DFT-r2SCAN run on Co4Fe2GaSi (No. 123) finished: largest atomic moment = 3.04 μB, magnetisation = 1.44 T, size of the spin polarisation at Fermi level = 100 %, lead of parallel spins over the best other order = 267 meV per magnetic atom
DFT-r2SCAN run on Fe3GaNb2 (No. 194) finished: density = 8.43 g/cm³, energy above competing phases = 3 meV/atom, cohesive energy = 5.14 eV/atom, states at Fermi level = 0.98 per eV per atom
HSEsol run on Li4Ba3As4 (Immm) finished: volume = 23.4 Å³/atom
DFT-r2SCAN run on CeGe3Rh (No. 107) (remark: the magnetic order is undecided) finished: largest atomic moment = 0.96 μB, magnetisation = 0.00 T, size of the spin polarisation at Fermi level = 0.0 %, lead of parallel spins over the best other order = -3 meV per magnetic atom; vs measured: ordered moment = 0.45 μB (for Ce, powder neutron diffraction)
HSE06 with spin-orbit coupling run on SrLu2O4 (Cmcm) finished: band gap with spin-orbit coupling in HSE06 = 4.70 eV, spin splitting at the valence edge in HSE06 = 0.000 meV, Rashba coefficient of the valence edge in HSE06 = 0.00 eV Å, spin splitting at the conduction edge in HSE06 = 0.000 meV, Rashba coefficient of the conduction edge in HSE06 = 0.00 eV Å, valley splitting of the valence edge in HSE06 = 0.000 meV
r2SCAN+rVV10 run on AlKO4Si (No. 166) finished: energy of formation = -3.04 eV/atom; vs measured: K2Al2Si2O8 (phase not stated): formation enthalpy = -4217.1 kJ/mol, or -3.122 eV/atom (298 K)
DFT-r2SCAN run on Ba8O24PdTe5 (No. 160) finished: largest atomic moment = 1.18 μB, magnetisation = 0.00 T, lead of parallel spins over the best other order = -99.7 meV per magnetic atom
DFT-r2SCAN run on B2 PtAl (Pm-3m) finished: density = 12.79 g/cm³, cohesive energy = 5.62 eV/atom, states at Fermi level = 0.313 per eV per atom; vs measured: PtAl (P213): density = 12.8 g/cm³ (X-ray)
r2SCAN+rVV10 run on Hf2MnTe2 (No. 139) finished: volume = 23.7 Å³/atom
DFT-r2SCAN run on BeCrF3 (Pm-3m) finished: volume = 9.3 Å³/atom
DFT-HSE06 run on Cl4I2La6Sn3 (No. 164) finished: theoretical least direct gap = 0.90 eV
DFT-r2SCAN run on Fe2Rh3 (No. 139) finished: net moment = 1.98 μB/atom